Computed values

trigonal Ca$_2$Y$_2$Hf$_4$N$_7$ (space group P-3m1, No. 164)
functional: r²SCAN
remark: the magnetic order is undecided
site magnetic moment (max.): 0.26 Bohr magnetons
J$_s$: 0.02 T
absolute DOS spin polarization at E$_F$: 47 %
energy of the lowest non-ferromagnetic order relative to the ferromagnetic state: 0.0 meV per magnetic atom

cubic Ni$_2$TiO$_4$ (nickel orthotitanate) (space group Fd-3m, No. 227)
functional: r²SCAN+U
site magnetic moment (max.): 1.69 Bohr magnetons
J$_s$: 0.64 T
energy of the lowest non-ferromagnetic order relative to the ferromagnetic state: 1 meV per magnetic atom

ilmenite-type MnSnO3 (space group R-3)
functional: r²SCAN+U
site magnetic moment (max.): 4.21 Bohr magnetons
J$_s$: 0.00 T
energy of the lowest non-ferromagnetic order relative to the ferromagnetic state: -13 meV per magnetic atom

monoclinic AlTi$_3$O$_8$ (space group C2/m, No. 12)
functional: r²SCAN+U
remark: the magnetic order is undecided
site magnetic moment (max.): 0.65 Bohr magnetons
J$_s$: 0.09 T
absolute DOS spin polarization at E$_F$: 88 %
energy of the lowest non-ferromagnetic order relative to the ferromagnetic state: -3 meV per magnetic atom

AgMgGe22O46 (space group P-1)
functional: r²SCAN
remark: the magnetic order is undecided
site magnetic moment (max.): 0.46 Bohr magnetons
J$_s$: 0.02 T
energy of the lowest non-ferromagnetic order relative to the ferromagnetic state: 0.0 meV per magnetic atom

hexagonal RbRu$_2$O$_6$ (space group P6$_3$/mcm, No. 193)
functional: r²SCAN
site magnetic moment (max.): 0.98 Bohr magnetons
J$_s$: 0.00 T
absolute DOS spin polarization at E$_F$: 0.00 %
energy of the lowest non-ferromagnetic order relative to the ferromagnetic state: -98 meV per magnetic atom

triclinic NaFe$_2$(AsO$_4$)(SO$_4$)$_2$ (space group P-1, No. 2)
functional: r²SCAN+rVV10
site magnetic moment (max.): 3.87 Bohr magnetons
J$_s$: 0.00 T
energy of the lowest non-ferromagnetic order relative to the ferromagnetic state: -32 meV per magnetic atom

LiNi4Ga3Rh4O16 (space group P-4m2)
functional: r²SCAN
remark: the magnetic order is undecided
site magnetic moment (max.): 1.46 Bohr magnetons
J$_s$: 0.24 T
absolute DOS spin polarization at E$_F$: 100 %
energy of the lowest non-ferromagnetic order relative to the ferromagnetic state: 2 meV per magnetic atom

ZrWMn (space group Imma)
functional: r²SCAN
site magnetic moment (max.): 2.47 Bohr magnetons
J$_s$: 0.00 T
absolute DOS spin polarization at E$_F$: 0.00 %
energy of the lowest non-ferromagnetic order relative to the ferromagnetic state: -63 meV per magnetic atom

hexagonal MnIrGa (space group P6$_3$/mmc, No. 194)
functional: r²SCAN
site magnetic moment (max.): 3.90 Bohr magnetons
J$_s$: 0.00 T
absolute DOS spin polarization at E$_F$: 0.00 %
energy of the lowest non-ferromagnetic order relative to the ferromagnetic state: -33 meV per magnetic atom

orthorhombic Ba$_3$Ru$_2$O$_9$ (space group Cmcm, No. 63)
functional: r²SCAN
remark: the magnetic order is undecided
site magnetic moment (max.): 0.90 Bohr magnetons
J$_s$: 0.22 T
energy of the lowest non-ferromagnetic order relative to the ferromagnetic state: 1 meV per magnetic atom

hexagonal Nb$_2$Fe$_3$Co$_9$P$_7$ (space group P-6, No. 174)
functional: r²SCAN
site magnetic moment (max.): 2.26 Bohr magnetons
J$_s$: 0.51 T
absolute DOS spin polarization at E$_F$: 76 %
energy of the lowest non-ferromagnetic order relative to the ferromagnetic state: 49 meV per magnetic atom

rhombohedral Ag$_4$Ru$_4$O$_{13}$ (space group R-3m, No. 166)
functional: r²SCAN
remark: the magnetic order is undecided
site magnetic moment (max.): 1.31 Bohr magnetons
J$_s$: 0.18 T
absolute DOS spin polarization at E$_F$: 93 %
energy of the lowest non-ferromagnetic order relative to the ferromagnetic state: -39 meV per magnetic atom

trigonal TlCrTeO$_6$ (space group P-31c, No. 163)
functional: r²SCAN
site magnetic moment (max.): 2.35 Bohr magnetons
J$_s$: 0.00 T
energy of the lowest non-ferromagnetic order relative to the ferromagnetic state: -12 meV per magnetic atom

perovskite CaRhO$_3$
functional: r²SCAN
site magnetic moment (max.): 0.50 Bohr magnetons
J$_s$: 0.21 T
absolute DOS spin polarization at E$_F$: 100 %
energy of the lowest non-ferromagnetic order relative to the ferromagnetic state: 28 meV per magnetic atom

orthorhombic Y$_{12}$Co$_{35}$AlB$_{24}$ (space group Cmmm, No. 65)
functional: r²SCAN
remark: the magnetic order is undecided
site magnetic moment (max.): 0.67 Bohr magnetons
J$_s$: 0.02 T
absolute DOS spin polarization at E$_F$: 3 %

orthorhombic NiPt (space group Pmma, No. 51)
functional: r²SCAN
site magnetic moment (max.): 1.02 Bohr magnetons
J$_s$: 0.60 T
absolute DOS spin polarization at E$_F$: 65 %
energy of the lowest non-ferromagnetic order relative to the ferromagnetic state: 42 meV per magnetic atom
experiment: Ni0.5Pt0.5 (alloy, Fm-3m): ordered moment 0.28 μB (for Ni, magnetic diffuse neutron scattering), saturation moment per atom 0.22 μB (average moment per atom)

tetragonal HfFePt$_2$ (space group I4/mmm, No. 139)
functional: r²SCAN
site magnetic moment (max.): 2.98 Bohr magnetons
J$_s$: 0.53 T
absolute DOS spin polarization at E$_F$: 26 %
energy of the lowest non-ferromagnetic order relative to the ferromagnetic state: 103 meV per magnetic atom

monoclinic CuNb$_2$O$_6$ (copper(II) niobate) (space group C2/c, No. 15)
functional: HSE06
site magnetic moment (max.): 0.77 Bohr magnetons
J$_s$: 0.00 T
energy of the lowest non-ferromagnetic order relative to the ferromagnetic state: -3 meV per magnetic atom

orthorhombic NaCa$_7$Cu$_6$O$_{12}$Cl$_4$ (space group Amm2, No. 38)
functional: r²SCAN+rVV10
site magnetic moment (max.): 0.40 Bohr magnetons
J$_s$: 0.00 T
absolute DOS spin polarization at E$_F$: 4 %

rhombohedral MoBO3 (space group R-3c, No. 167)
functional: r²SCAN
site magnetic moment (max.): 1.74 Bohr magnetons
J$_s$: 0.00 T
energy of the lowest non-ferromagnetic order relative to the ferromagnetic state: -33 meV per magnetic atom

monoclinic Mn$_2$TiO$_5$ (space group C2/c, No. 15)
functional: HSE06
site magnetic moment (max.): 3.24 Bohr magnetons
J$_s$: 0.00 T
energy of the lowest non-ferromagnetic order relative to the ferromagnetic state: -34 meV per magnetic atom

tetragonal Mo$_4$Zn$_3$Al$_8$Si (space group P4/mmm, No. 123)
functional: r²SCAN
site magnetic moment (max.): 0.54 Bohr magnetons
J$_s$: 0.00 T
absolute DOS spin polarization at E$_F$: 0.00 %
energy of the lowest non-ferromagnetic order relative to the ferromagnetic state: -17 meV per magnetic atom

trigonal Mn$_3$FeSb$_4$ (space group P-3m1, No. 164)
functional: r²SCAN
site magnetic moment (max.): 3.92 Bohr magnetons
J$_s$: 0.97 T
absolute DOS spin polarization at E$_F$: 40 %
energy of the lowest non-ferromagnetic order relative to the ferromagnetic state: 47 meV per magnetic atom